DFT results

Experiment gives InP (F-43m) a highest zone-centre phonon of 302 cm⁻¹ (zinc blende, confocal micro-Raman).
Q: What does r²SCAN give for cubic InP (space group F-43m) (remark: without LO-TO splitting)?
A: The maximum zone-center phonon frequency (no LO-TO splitting) is 296 1/cm.

Task: estimate the GGA-PBEsol result for Ag5LaBa2S6 (space group C2/m).
Answer: shortest Ag–neighbor distance in the first coordination shell 2.379 angstrom and maximum distance from Ag to its first-shell neighbors 2.927 angstrom

Task: estimate the GGA-PBE result for Fe3Mn (space group C2/m) ((001) biaxial strain, ε_∥ = +2%, ε_⊥ = 0) (remark: doubtful).
Answer: electronic density of states near the Fermi level (within about 0.2 eV) 1.336 states/eV per atom, Fermi velocity averaged over the Fermi surface 2.367 10⁵ m/s, spin polarisation in the vicinity of the Fermi level 5.44 %, maximum local spin moment 2.157 μ_B, E_strain 8.472 meV/atom and average in-plane stress (tensile positive) 5.686 GPa

Task: estimate the GGA-PBEsol result for BaSrMn2O6 (space group P-6m2) (no spin).
Answer: ΔE vs. FM start 437.9 meV per Mn atom

Task: estimate the GLLB-SC result for Ruddlesden-Popper Sr2ZrO4 (space group I4/mmm) (-1.6% uniaxial strain along [001]) (remark: doubtful).
Answer: hole effective mass (harmonic mean over directions) 1.849 m₀

Task: estimate the SevenNet-0 (machine-learned potential) result for Zn6S4SeTe (space group P3m1).
Answer: E_f -0.70 eV per atom

Q: What does optB88-vdW give for GaInS2 (space group P-6m2) (biaxially strained by +3% in the (0001) plane)?
A: The frequency of the lowest Γ-point optical mode (negative values denote imaginary frequencies) is 48.86 1/cm.

Task: estimate the GGA-PBEsol result for Nd2NiO4 (space group I4/mmm).
Answer: net magnetization 0.80 μ_B/atom